Calculated properties

Calculations on LaMnSbO6 [P312] (-2% biaxial strain in the (10-10) plane) with DFT (r2SCAN) yield a calculated band gap of 2.62 eV.

Calculations on TaVIr2O8 [Immm] with DFT (PBEsol) yield a volume of 10.7 Å³/atom.

With DFT (PBEsol), we obtain for SrScCuTe3 [Cmcm, No. 63] a shear modulus (Hill average) of 21.62 GPa, a Young's modulus (Hill average) of 55.95 GPa, a Poisson's ratio (Hill average) of 0.294, a longitudinal speed of sound in a polycrystal of 3.518 km/s, a transverse speed of sound in a polycrystal of 1.900 km/s and an elastic Debye temperature of 211.1 K.

With hybrid DFT (HSE06), we obtain for Au3Al2RhS6 [C2/m, No. 12] (remark: doubtful: it includes the strain energy of another functional's geometry) an energy of mixing from AuRhS2 and AuAlS2 in the R-3m structure of -29.24 meV/atom.

With N12, we obtain for PbCd2Se3 [Imm2, No. 44] a mean electronic relative permittivity of 7.295 and a long-wavelength refractive index (mean over directions) of 2.701.

With DFT (LDA), we obtain for V2Pd5Rh [I4/mmm, No. 139] a density of states within about 0.2 eV of the Fermi level of 1.176 states/eV per atom, a spin polarisation near the Fermi level of 72.79 % and a largest spin moment on one atom of 0.886 μB.

With DFT (PBEsol), we obtain for Hg3Zn5S5Se3 [P3m1, No. 156] (+2.4% biaxial strain in (0001), no Poisson relaxation) (remark: without LO-TO splitting) a highest zone-center phonon of 310 cm-1.

With DFT (r2SCAN), we obtain for AuReO4 [I-4, No. 82] (remark: doubtful: it relaxed to a cell whose proportions differ from the given one's by over 8%) a volume of 18.0 Å³/atom.

With DFT (PBEsol), we obtain for Ir2ZnAl [P4/mmm, No. 123] a bulk modulus of 243 GPa.

With DFT (r2SCAN), we obtain for Ga2Te5 [I4/m, No. 87] ((001) in-plane biaxial strain of -2.4%) a lowest optical phonon at the zone centre (negative if imaginary) of 70.04 cm⁻¹, a mean lattice thermal conductivity at 300 K of 3.425 W/(m K), a lattice thermal conductivity across the c axis at 300 K of 2.837 W/(m K), a lattice thermal conductivity along the c axis at 300 K of 4.599 W/(m K) and a mean lattice thermal conductivity at 300 K with a single isotope of each element of 3.490 W/(m K).

With hybrid DFT (HSE06), we obtain for BiTaO4 [I4_1/a, No. 88] a volume of 13.4 Å³/atom. In experiments on BiTaO4 (Pnna), the volume is 13.72 Å³/atom (diffraction).

Calculations on Mo4AlSnC2 [P-6m2] with PET-OMAD-S (machine-learned potential) yield a bulk modulus of 174 GPa.

With hybrid DFT (HSE06), we obtain for KNa3Cu2As2 [Pm] a formation energy of -0.43 eV/atom.

Calculations on SnBi2Se2Te2 [R3m] (+0.8% biaxial strain in the (0001) plane) with GFN1-xTB (tight binding) yield a lowest optical phonon at the zone centre (negative if imaginary) of 28.20 cm⁻¹.

With vdW-DF2, we obtain for SnPb5Si4Ge2 [Cm, No. 8] (remark: doubtful: it includes the strain energy of another functional's geometry) an energy of mixing from Sn3Si2Ge and Pb3Si2Ge in the Imm2 structure of 13.74 meV/atom.

Calculations on La2Ir3Ge [R-3m, No. 166] with PET-OMat-S (machine-learned potential) yield a formation energy of -0.76 eV/atom.

Calculations on Mg2CdZn2S5 [I-4m2, No. 119] with r2SCAN+D4 (remark: doubtful: it includes the strain energy of another functional's geometry) yield a formation energy of -1.25 eV/atom.

Calculations on VAu4 [I4/mmm, No. 139] ((001) in-plane biaxial strain of +1.5%) with DFT (PBEsol) (remark: without LO-TO splitting) yield a highest zone-center phonon of 247 cm-1.

With DD-r2SCANH, we obtain for BeS [P4_2/mnm, No. 136] ([001] axis strained uniaxially by +1%) a calculated band gap of 4.92 eV. In the lab, unstrained BeS (F-43m) shows a band gap of 5.5 eV.

Calculations on CaPdRuSi2 [I-4m2] with DFT (PBEsol) yield an elastic constant C33 of 205.6 GPa, an elastic constant C44 of 73.58 GPa, a Poisson's ratio (Hill average) of 0.250, a longitudinal speed of sound in a polycrystal of 6.215 km/s, a transverse speed of sound in a polycrystal of 3.586 km/s and an elastic Debye temperature of 464.7 K.

With HISS, we obtain for Al3InTe4 [I-42m, No. 121] (remark: doubtful: the cell and its end members may not have kept one structure) an energy of mixing from InTe and AlTe in the I4/mcm structure of 98.97 meV/atom.

With MACE-MPA-0 (machine-learned potential), we obtain for Nb3Co2Cu [P-3m1, No. 164] ([11-20] axis strained uniaxially by -1%) a lowest optical phonon at the zone centre (negative if imaginary) of 76.44 cm⁻¹.

With DFT (r2SCAN), we obtain for w-BN [P6_3mc, No. 186] an elastic Debye temperature of 1940 K. In experiments on BN (P63mc), the Debye temperature is 1400 K (wurtzite, 300 K).

With DFT (LDA), we obtain for In2PbCl6 [R3] (remark: doubtful: it includes the strain energy of another functional's geometry) a formation energy of -1.20 eV/atom.